Q: What does DFT-PBE give for PbZrO2Se (space group P4/mmm) (under 5 GPa)?
A: The volume is 19 Å³/atom.

In experiments on Au5Sn (R32), the volume is 17.88 Å³/atom (diffraction).
Task: estimate the vdW-DF2 result for ζ′-Au5Sn.
Answer: volume 22 Å³/atom

Experiment gives Fe (Im-3m) a volume of 11.73 Å³/atom (diffraction).
Q: What does PET-MAD-S 1.6 (machine-learned potential) give for Fe (space group Fm-3m)?
A: The volume is 10 Å³/atom.

When unstrained FePt3 (Pm-3m) is measured, the volume is 14.42 Å³/atom (diffraction).
Task: estimate the EAM (force field) result for intermetallic FePt3 (space group P4/mmm) ((001) in-plane biaxial strain of +1.5%).
Answer: volume 14 Å³/atom

As measured, Y2AlSi2 (Immm) has a volume of 20.17 Å³/atom (diffraction).
Q: What does DFT-r2SCAN give for Y2AlSi2 (yttrium aluminum silicide) (space group Immm)?
A: The volume is 20 Å³/atom.

Task: estimate the PET-OMat-S+D3(BJ) (machine-learned potential) result for ordered InSe0.75S0.25 (space group R3m).
Answer: volume 28 Å³/atom

Task: estimate the PET-MAD-S 1.6 (machine-learned potential) result for ordered RbBr0.5I0.5 (space group P4/mmm).
Answer: volume 39 Å³/atom

Q: What does PET-OMat-S (machine-learned potential) give for CoBi2GeO6 (space group R3) ((0001) in-plane biaxial strain of -2.25%)?
A: The volume is 12 Å³/atom.

When Co (Fm-3m) is measured, the volume is 11.17 Å³/atom (diffraction).
Task: estimate the DFT (LDA) result for bcc cobalt.
Answer: volume 10 Å³/atom

Experimentally, BP (F-43m) has a volume of 11.68 Å³/atom (diffraction).
Task: estimate the MS2 result for wurtzite BP (space group P63mc).
Answer: volume 12 Å³/atom

Task: estimate the PET-OMat-S (machine-learned potential) result for TiTaO4 (titanium tantalum oxide) (space group Cmmm) (under 15 GPa).
Answer: volume 11 Å³/atom

Q: What does DFT-r2SCAN give for AlBN2 (space group R3m) ((0001) in-plane biaxial strain of -1%)?
A: The volume is 8 Å³/atom.

Task: estimate the DFT-PBE result for SnSi3CGe3 (space group Amm2) (-1% [010] uniaxial strain).
Answer: volume 19 Å³/atom

When unstrained Zr3Sn (Pm-3n) is measured, the volume is 22.31 Å³/atom (diffraction).
Q: What does DFT-PBEsol give for Zr3Sn (space group Fm-3m) (+4.5% uniaxial strain along [111])?
A: The volume is 22 Å³/atom.

Q: What does DFT-r2SCAN give for Cu2AgSn (space group Fm-3m)?
A: The volume is 16 Å³/atom.

Task: estimate the PBE+D3(BJ) result for SbBr4 (space group Cmmm).
Answer: volume 32 Å³/atom

When unstrained GaP (F-43m) is measured, the volume is 20.24 Å³/atom (diffraction).
Q: What does r2SCAN+D4 give for wurtzite GaP (space group P63mc) (+2.4% uniaxial strain along [11-20])?
A: The volume is 20 Å³/atom.

Q: What does DFT-PBE give for Bi3V3N8 (space group Pm)?
A: The volume is 17 Å³/atom.

Q: What does MACE-MPA-0 (machine-learned potential) give for Sr2HfPbO6 (strontium hafnium lead oxide) (space group Pmm2)?
A: The volume is 15 Å³/atom.

Task: estimate the DFT-PBEsol result for Zr4S4SeTe3 (space group R3m).
Answer: volume 26 Å³/atom

Q: What does SevenNet-l3i5 (machine-learned potential) give for RbLaZr2O6 (rubidium lanthanum zirconium oxide) (space group P4/mmm)?
A: The volume is 15 Å³/atom.

Q: What does DFT-PBE give for Fe3AsO7 (space group R3m) (non-spin-polarized)?
A: The volume is 11 Å³/atom.

Task: estimate the SevenNet-l3i5 (machine-learned potential) result for bismuth oxytelluride (Bi2O2Te) (space group I4/mmm).
Answer: volume 21 Å³/atom

Task: estimate the SevenNet-0 (machine-learned potential) result for ordered Mg0.5Zn0.5O (space group C2/m) (under 10 GPa).
Answer: volume 9 Å³/atom

Q: What does MACE-MPA-0 (machine-learned potential) give for Nb3W2Si3 (niobium tungsten silicide) (space group P63/mcm)?
A: The volume is 16 Å³/atom.

Q: What does DFT-PBEsol give for ordered Zr0.75Hf0.25S2 (space group P-4m2)?
A: The volume is 20 Å³/atom.

Task: estimate the DFT (LDA) result for ordered GaSbSe1.5Te1.5 (space group C2/m).
Answer: volume 27 Å³/atom

Q: What does DFT-PBEsol give for intermetallic Ni3Cu3Sn2 (space group R-3m) (under 10 GPa)?
A: The volume is 12 Å³/atom.

Task: estimate the DFT-r2SCAN result for ordered W0.375Mo0.625N (space group C2/m) (+2% [001] uniaxial strain).
Answer: volume 10 Å³/atom

Task: estimate the DFT-PBE result for ordered Sn0.5Ge2.5N4 (space group I-4).
Answer: volume 12 Å³/atom

Task: estimate the vdW-DF-cx result for SrTiNi2Sb2 (strontium titanium nickel antimonide) (space group R3m).
Answer: volume 21 Å³/atom

Task: estimate the PET-OMat-S (machine-learned potential) result for barium iron tantalate (Ba2FeTaO6) (space group P4/mmm) (remark: not the ground state).
Answer: volume 14 Å³/atom